According to DFT (r2SCAN), tetragonal SrY₂Si₆ (space group I4₁/amd) has a volume of 20 Å³/atom.
According to DFT (PBEsol), cubic Zr₈Fe₄B (space group Fd3̄m) (remark: the magnetic order is undecided) has a net moment of 0.0 μB/atom.
According to DFT (PBE), monoclinic Cs₂MgSiS₄ (space group C2) has an energy of formation of -1.2 eV/atom.
According to DFT (r2SCAN), tetragonal LaPt₂SnSi (space group P4/nmm) has a calculated band gap of 0.0 eV.
At the HSE06 with spin-orbit coupling level, orthorhombic Na₂AuSb (space group Cmcm) shows a calculated band gap of 0.6 eV.
According to DFT (r2SCAN), hexagonal Pt₂Al₂Sn (space group P6₃/mmc) has a volume of 18 Å³/atom.
At the DFT (PBE) level, anti-Ruddlesden-Popper Ba4Sb2O (space group I4/mmm) shows a volume of 37 Å³/atom. When it is measured, the volume is 33.55 Å³/atom (diffraction).
At the DFT (r2SCAN) level, rhombohedral Co₂Rh₄ZnGa (space group R3̄m) shows a volume of 13 Å³/atom.